How well do first-principles methods describe K7Nb(SO4)6 (R-3)?

### Volume
| source | value | notes |
|---|---|---|
| r²SCAN | 16.34 Å³/atom | calculated |
| measured | 16.04 Å³/atom | diffraction |